compound & space group & system & expt. & method & volume [Å3/atom] \\
\hline
GeSi5 & P2/m & at 3 GPa & - & SevenNet-0 (machine-learned potential) & 20.2 \\
Ni$_4$Zn & R$\bar{3}$m, #166 & - & - & MACE-MPA-0 (machine-learned potential) & 11.4 \\
ordered CuSn$_{0.5}$Ge$_{0.5}$O$_3$ & R3, #146 & - & - & DFT (LDA) & 10.2 \\
PbTiO$_2$S & P4/mmm, #123 & at 5 GPa & - & DFT (PBE) & 15.1 \\
ordered Al$_{0.5}$Ga$_{0.5}$N & P3m1, #156 & - & - & DFT (r2SCAN) & 10.9 \\
tetragonal CsAuI3 & I4/mmm & -1.2% biaxial strain in the (100) plane & unstrained CsAuI3 (I4/mmm): volume 41.49 Å³/atom (297 K, diffraction) & DFT (PBE) & 44.2 \\
TaWMo$_2$N$_2$ & P2$_1$/m, #11 & +1.5% uniaxial strain along [100] & - & SevenNet-0 (machine-learned potential) & 12.4 \\
tetragonal HfO$_2$ & - & at 8 GPa & HfO2 (P21/c) at ambient pressure: volume 11.53 Å³/atom (diffraction) & DFT (PBEsol) & 10.5 \\